We ran r2SCAN meta-GGA on ordered CdGeP0.5As1.5 (space group C2) and found that its lowest zone-center optical phonon frequency (negative if imaginary) is 50.38 cm-1.
When orthorhombic WSnO4 ((001)-plane biaxial strain: +1.5%) is calculated with HSE06 hybrid DFT, the lowest zone-center optical phonon frequency (negative if imaginary) is -43.29 cm-1.
We ran Stillinger-Weber (force field) on ordered Cd0.25Hg0.75Te0.25S0.25Se0.5 (space group Amm2) and found that its cell volume per atom is 28.6 Å³ per atom.
When PdAuZn (space group I4mm) ((001)-plane biaxial strain: +0.75%) is calculated with PET-OMAD-S (machine-learned potential) (remark: without LO-TO splitting), the highest phonon wavenumber at q = 0 (without LO–TO splitting) is 199 cm-1.
We ran HSE06 hybrid DFT on SnSb2Te4 (space group R-3m) and found that its computed smallest valence-to-conduction band gap at the same k-point is 0.535 eV.
We ran HSE06 hybrid DFT on ZrCo2P2 (space group P-3m1) (+2% uniaxial strain along [11-20]) and found that its cell volume per atom is 13.7 Å³ per atom.
When LiTaN2 (space group I-42d) is calculated with GGA-PBEsol, the total (electronic + ionic) dielectric constant is 11.2.
When FeNi2Te4 (space group C2/m) is calculated with r2SCAN meta-GGA, the a is 12.48 Å, the cell parameter along the b axis is 3.898 Å, the lattice parameter c is 6.635 Å, the mass density is 8.130 g/cm^3, the mean nearest-neighbor separation is 2.560 Å and the angle β between the conventional lattice vectors a and c is 120.1 °.
We ran r2SCAN meta-GGA on CaTeO4 (space group P2/c) and found that its computed energy gap is 2.70 eV.
When Zr4ZnGa (space group I422) is calculated with r2SCAN meta-GGA, the electron-phonon resistivity at 300 K is 55.2 micro-ohm cm.
We ran SCAN0 on ScTlSnBr6 (space group P312) (-0.75% uniaxial deformation along [1-100]) and found that its computed smallest valence-to-conduction band gap at the same k-point is 4.581 eV.
When Ti3S2Se4 (space group P-3m1) is calculated with r2SCAN+D3(BJ) (remark: without LO-TO splitting), the highest phonon wavenumber at q = 0 (without LO–TO splitting) is 375 cm-1.
We ran SCC-DFTB (tight binding) on BC8 Si ((001)-plane biaxial strain: -3%) and found that its cell volume per atom is 17.7 Å³ per atom. Experimentally, unstrained Si (Ia-3) has a volume of 18.26 Å³/atom (diffraction).
When ordered BiSbS0.5Se0.5Te2 (space group Cm) (+2% uniaxial deformation along [001]) is calculated with MACE-MPA-0+D3(BJ) (machine-learned potential), the cell volume per atom is 30.4 Å³ per atom.
We ran r2SCAN+SOC on CuGeTe (space group Pmn21) (on the lattice of PdGeTe) and found that its density of states within about 0.2 eV of the Fermi energy is 0.476 states/eV per atom.
We ran HSE06 hybrid DFT on Ti3RhZn2 (space group P4mm) and found that its E_form is -0.44 eV per atom.
When Zr3S5Te (space group P3m1) (P = 6 GPa) is calculated with GFN1-xTB (tight binding) (remark: doubtful: it relaxed to a cell whose proportions differ from the given one's by over 8%; without LO-TO splitting), the highest phonon wavenumber at q = 0 (without LO–TO splitting) is 315 cm-1.
We ran DFT-LDA on Ir3In2Al (space group P4/mmm) (+1.2% biaxial strain in the (001) plane) and found that its density of states within about 0.2 eV of the Fermi energy is 0.326 states/eV per atom.
We ran HSE06+D3(BJ) on ordered In2S1.5Se0.5Te (space group R3m) and found that its computed energy gap is 0.00 eV.
When LuSc3In4 (space group I4/mmm) is calculated with PET-MAD-S 1.6 (machine-learned potential), the S-wave velocity of the polycrystalline material is 2.252 km/s and the elastic Debye temperature θD is 261.7 K.
We ran GGA-PBEsol on Mg2La3In (space group Cmmm) and found that its GH is 21.12 GPa, its VRH Young's modulus is 53.96 GPa, its intraband plasma frequency ωp (isotropic average) is 2.871 eV, its direction-averaged ρλ is 18.49 10⁻¹⁶ Ω m², its VRH Poisson's ratio is 0.277 and its polycrystalline longitudinal elastic wave velocity vl is 3.561 km/s.
We ran mBEEF on ScCa2BiO6 (space group R3) and found that its electron band mass is 0.89 m_0.
When Al6GaP3As4 (space group R3m) is calculated with rVV10, the cell volume per atom is 22.6 Å³ per atom.
We ran PET-MAD-S 1.6 (machine-learned potential) on Al2AsSb (space group P-4m2) and found that its GH is 33.23 GPa, its VRH Young's modulus is 83.66 GPa, its c11 is 107.3 GPa, its c12 is 22.72 GPa, its c13 is 42.82 GPa and its c33 is 88.90 GPa.